DFT results

sulfur dioxide (Aea2, orthorhombic), P = 2 GPa
functional: HSE06+D3
average volume per atom: 16.0 Å^3/atom
expt.: SO2 (Aea2) at ambient pressure: volume = 18.45 Å³/atom (143 K, diffraction)

Na9NTe3 (Pm-3m)
functional: PET-OMat-S (machine-learned potential)
polycrystalline shear modulus in the Voigt-Reuss-Hill approximation: 14.02 GPa
VRH Young's modulus: 34.98 GPa
second-order elastic constant C11: 39.03 GPa
second-order elastic constant C12: 15.07 GPa
second-order elastic constant C44: 15.58 GPa
Poisson's ratio (Voigt–Reuss–Hill average): 0.247

Mg2Cd2ZnSe5 (Imm2), on the lattice of Mg2Cd2ZnS5
functional: r2SCAN
calculated Eg^dir: 2.364 eV

KLi₂NaRb₄Te₄ (I-42m, tetragonal), with the lattice vectors of Rb₄NaAgLi₂Te₄
functional: TASK
calculated Eg^dir: 4.778 eV

Mg3Au4Ga (P4/mmm)
functional: PBEsol
bulk modulus B: 97 GPa

Cu₂La₃Li₄ (C2/m, monoclinic)
functional: HSE12
calculated band gap: 0.00 eV

B₂NP (Cmm2, orthorhombic), Pmm2 configuration, 67% heteroatomic pairs
functional: PET-OMAD-S (machine-learned potential)
remark: doubtful: it includes the strain energy of another functional's geometry
ΔE relative to the Amm2 configuration: 1.724 meV per atom

AgLa₃O₆ (P2/m, monoclinic), with the lattice vectors of La₃CuO₆
functional: r2SCAN
elastic Debye temperature θD: 386.5 K

HfN₄VZr₂ (Cm, monoclinic), +1.5% [100] uniaxial strain, lateral dimensions fixed
functional: r2SCAN
D(E) averaged from about 0.4 eV below to about 0.4 eV above EF: 0.273 states/eV per atom
highest spin magnetic moment among all atomic sites: 1.906 Bohr magnetons
ΔE vs. the undeformed cell: 3.512 meV per atom
tension-positive uniaxial stress: 6.639 GPa

Al₃BCo₆Y₂ (P-6m2, hexagonal), uniaxially strained by -1% along [0001]
functional: HSE06
D(E) averaged from about 0.4 eV below to about 0.4 eV above EF: 0.299 states/eV per atom
highest spin magnetic moment among all atomic sites: 1.783 Bohr magnetons

AlB₃N₂P₂, isolated sheet
functional: r2SCAN
remark: doubtful
conduction band minimum below the vacuum level: 3.49 eV

aluminum antimonide (R-3m, rhombohedral), P = 2 GPa
functional: LDA
average volume per atom: 21.5 Å^3/atom
expt.: AlSb (F-43m) at ambient pressure: volume = 28.86 Å³/atom (diffraction)

C12H12N2Te2 (P-1), at 6 GPa
functional: r2SCAN+rVV10
hole conductivity effective mass (directional harmonic mean): 0.762 m_e

CN₂Zr₃ (P-3m1, trigonal)
functional: LDA
remark: doubtful: it includes the strain energy of another functional's geometry
ΔE relative to the P-6m2 configuration: -0.391 meV per atom

CrMnPt6 (P4/mmm), +2% biaxial strain in the (110) plane, other dimensions held
functional: PBEsol+DMFT
highest long-lived on-site d-electron moment in the paramagnetic (PM) phase: 4.061 Bohr magnetons
largest instantaneous d-shell moment m_inst: 4.154 Bohr magnetons

C₅Sn₄ (C2/m, monoclinic)
functional: r2SCAN
D(E) averaged from about 0.2 eV below to about 0.2 eV above EF: 0.555 states/eV per atom